Simulation summary

In experiments on ErSi2 (P6/mmm), a = 3.78 Å (hexagonal).
Q: What does r2SCAN+rVV10 give for ErSi2 (space group P6/mmm)?
A: The lattice constant a is 4.047 Å and the lattice constant c is 3.876 Å.

When HoMnO3 (P63cm) is measured, a = 6.135, c = 11.418 Å (hexagonal, 298 K, synchrotron powder XRD).
Task: estimate the rVV10 result for HoMnO3 (space group P63cm).
Answer: lattice constant a 6.138 Å and lattice constant c 11.566 Å

Experimentally, Eu3In2P4 (Pnnm) has a = 6.699, b = 16.097, c = 4.271 Å (90 K, diffraction, on the paper's own axes).
Task: estimate the DFT (PBEsol) result for Eu₃In₂P₄ (space group #58).
Answer: lattice constant a 6.391 Å, lattice constant b 15.725 Å and lattice constant c 4.245 Å

In the lab, BAs (F-43m) shows a = 4.78 Å (zincblende, 298 K).
Task: estimate the DFT (r2SCAN) result for cubic BAs (space group F-43m).
Answer: lattice constant a 4.786 Å

Experiment gives LiNb3O8 (P21/c) a = 7.459, b = 5.034, c = 15.27 Å (crystal structure determination, on the paper's own axes).
Q: What does DFT (PBEsol) give for LiNb₃O₈ (space group #14)?
A: The lattice constant a is 7.470 Å, the lattice constant b is 5.016 Å, the lattice constant c is 15.286 Å and the cell angle β is 107.39 degrees.

When Li2In2GeSe6 (Cc) is measured, a = 12.723, b = 7.453, c = 12.67 Å (single crystal, 296 K, single-crystal diffraction, on the paper's own axes).
Q: What does optB88-vdW give for Li₂In₂GeSe₆ (space group #9)?
A: The lattice constant a is 12.856 Å, the lattice constant b is 7.496 Å, the lattice constant c is 12.827 Å and the cell angle β is 110.25 degrees.

Measurements on CsNbB2O6 (Pmn21) find a = 7.527, b = 3.988, c = 9.717 Å (diffraction, on the paper's own axes).
Task: estimate the PBE0 result for CsNbB2O6 (space group Pmn21).
Answer: lattice constant a 7.560 Å, lattice constant b 4.026 Å and lattice constant c 9.780 Å

Task: estimate the vdW-DF-cx result for Pb₂Nb₂O₃(SeO₃)₄ (space group #15).
Answer: lattice constant a 26.638 Å, lattice constant b 7.016 Å, lattice constant c 7.668 Å and cell angle β 94.01 degrees